First-principles data

When a neutral O vacancy in cubic Zr₄Ba₃RbO₁₂ (Im-3m, no. 229) (O-rich) is calculated with r2SCAN, the energy of formation is 0.2 eV.
When In2(NH2)S2Cl (Pmmn) is calculated with HSE06+D3, the theoretical min. direct gap is 2.31 eV, the bandgap calculated with spin–orbit coupling (SOC) is 2.31 eV, the mass density is 4.31 g/cc and the decomposition energy ΔEd (compound minus competing phases) is 75 meV/atom.
We ran r2SCAN on Ca2Bi2O7 (Pnma) and found that its mass density is 6.53 g/cc, its decomposition energy ΔEd (compound minus competing phases) is -23 meV/atom and its cohesive energy (E_coh) is 4.47 eV/atom.
We ran r2SCAN+rVV10 on hexagonal Hf₈Hg₃B₄Bi₅ (P-6m2, no. 187) and found that its volume is 22 Å³ per atom.
We ran LDA on Sr5Mg24Ge18 (Cmmm) and found that its theoretical electronic band gap is 0.0 eV.
When monoclinic Na₄O₅S (P2₁, no. 4) is calculated with r2SCAN+rVV10, the E_f is -1.8 eV/atom.
We ran r2SCAN on Pd6B (C2/c) and found that its volume is 14 Å³ per atom.
When Li2MgHf2N4 (P63/mmc) is calculated with r2SCAN, the magnetic moment is 0.0 μB per atom.
When ZrSn3O8 (Pmn21) is calculated with r2SCAN, the mass density is 6.48 g/cc, the decomposition energy ΔEd (compound minus competing phases) is 18 meV/atom and the cohesive energy (E_coh) is 5.50 eV/atom.
When the monoclinic Ga₃Cu₃Te₄Se₂ (610) surface (C2, no. 5) is calculated with r2SCAN+rVV10, the surface energy γ is 0.5 J/m2.
We ran r2SCAN+rVV10 on Ti2Tl2C (P-3m1) and found that its E_f is -0.4 eV/atom.
We ran r2SCAN+U on monoclinic Mo₂HfO₆ (P2₁/c, no. 14) and found that its mass density is 7.19 g/cc and its decomposition energy ΔEd (compound minus competing phases) is 53 meV/atom.
We ran r2SCAN+rVV10 on rhombohedral Mg₃SiTe (R-3m, no. 166) and found that its bulk elastic modulus is 30 GPa.
We ran r2SCAN on RbY3(CN2)5 (C2/c) and found that its mass density is 2.92 g/cc, its decomposition energy ΔEd (compound minus competing phases) is 19 meV/atom and its cohesive energy (E_coh) is 6.10 eV/atom.
When β-mercury(II) sulfide is calculated with HSEsol, the theoretical min. direct gap is 0.30 eV, the mass density is 7.73 g/cc and the decomposition energy ΔEd (compound minus competing phases) is -180 meV/atom. Measurements on it find a density of 7.73 g/cm³ (cubic, black, 293 K). Measurements on HgS (F-43m) find an optical gap of 0.54 eV (film, absorption edge from transmission and reflection).
We ran HSE06 on cubic Al₆Mg₄O₁₃ (I-43m, no. 217) and found that its theoretical electronic band gap is 5.6 eV.
We ran r2SCAN on monoclinic Zn₂SbBr₂ (P2₁, no. 4) and found that its E_f is -0.6 eV/atom.
We ran r2SCAN on orthorhombic Nb₂Sn₂O₇ (Iba2, no. 45) and found that its E_f is -2.3 eV/atom.
We ran r2SCAN on monoclinic Hg₂Ag₃Sc (C2/m, no. 12) and found that its E_f is -0.1 eV/atom.
When K2HfSi3O9 (P63/m) is calculated with r2SCAN, the volume is 14 Å³ per atom.
When tetragonal Co₄KP₃ (P4/mmm, no. 123) is calculated with r2SCAN, the theoretical electronic band gap is 0.0 eV.
When ZnGa2GeAs4 (I-4) (compare: mixture) is calculated with PBEsol, the PBEsol equilibrium volume is 22.51 Å³ per atom and the PBEsol formation energy is -0.217 eV/atom.
When cubic ordered Cd₀.₈₇₅Zn₀.₁₂₅Te (F-43m, no. 216) is calculated with r2SCAN+rVV10, the mass density is 5.76 g/cc, the decomposition energy ΔEd (compound minus competing phases) is 7 meV/atom and the cohesive energy (E_coh) is 2.45 eV/atom.
We ran r2SCAN+rVV10 on monoclinic GeSbSe (C2/m, no. 12) and found that its volume is 28 Å³ per atom.
When orthorhombic Cu₂La₂Ge₃ (Cmcm, no. 63) is calculated with r2SCAN, the mass density is 7.22 g/cc, the decomposition energy ΔEd (compound minus competing phases) is 59 meV/atom, the cohesive energy (E_coh) is 4.58 eV/atom and the DOS at EF is 0.20 per eV per atom.
When monoclinic Nb₁₁Ti₂B₁₁O₄₈ (C2, no. 5) is calculated with r2SCANh, the magnetic moment is 0.0 μB per atom.
We ran r2SCAN on orthorhombic Bi₄Sr₉Ba₃Br₁₂ (Pmmm, no. 47) and found that its mass density is 4.37 g/cc, its decomposition energy ΔEd (compound minus competing phases) is 51 meV/atom and its cohesive energy (E_coh) is 3.66 eV/atom.
When KTiW2Si6N12 (P-62m) is calculated with r2SCAN, the magnetic moment is 0.0 μB per atom.
When YAlTe3 (Cmc21) is calculated with r2SCAN+rVV10, the volume is 34 Å³ per atom.
When orthorhombic ZnCuAgSiS₄ (Pna2₁, no. 33) is calculated with HSE06, the theoretical electronic band gap is 2.9 eV.
When tetragonal AlTaO₄ (aluminum orthotantalate) (I4₁md, no. 109) is calculated with r2SCAN, the E_f is -3.2 eV/atom.
We ran r2SCAN+rVV10 on Mg2ZnO3 (P-3m1) and found that its volume is 9 Å³ per atom.